With B1WC, we obtain for Cd4ZnTe5 (I-4m2) a computed energy gap of 1.47 eV. When Cd4ZnTe5 (alloy, F-43m) is measured, the band gap is 1.57 eV (300 K, optical transmission cut-on).

With HISS, we obtain for Cd4SSe3 (R3m, #160) (biaxially strained by -2% in the (0001) plane) a computed energy gap of 1.92 eV.